Calculated properties

antifluorite sodium sulphide | GGA-PBEsol (remark: without LO-TO splitting) | ω_max(Γ) 205 cm^-1
half-Heusler LiMgP (F-43m) | PET-OMat-S+D3(BJ) (machine-learned potential) (remark: without LO-TO splitting) | ω_max(Γ) 360 cm^-1
Heusler ZrCu2Al | GGA-PBEsol (remark: without LO-TO splitting) | ω_max(Γ) 264 cm^-1
YCdPb (F-43m) | DFT-LDA (remark: without LO-TO splitting) | ω_max(Γ) 159 cm^-1
tetragonal NbIrCo2 (P4/mmm) | GGA-PBEsol (remark: without LO-TO splitting) | ω_max(Γ) 241 cm^-1
white tin (tin) | PET-MAD-S 1.6 (machine-learned potential) (remark: without LO-TO splitting) | ω_max(Γ) 116 cm^-1; vs measured: highest zone-centre phonon 125.1 cm⁻¹ (beta-Sn, body-centred tetragonal, 300 K, Raman scattering)
rocksalt rubidium iodide | GGA-PBEsol (remark: without LO-TO splitting) | ω_max(Γ) 74 cm^-1; vs measured: RbI (Fm-3m): highest zone-centre phonon 76 cm⁻¹ (film, far-infrared transmission)
β-lithium nitride | PET-OMAD-S (machine-learned potential) (remark: without LO-TO splitting) | ω_max(Γ) 619 cm^-1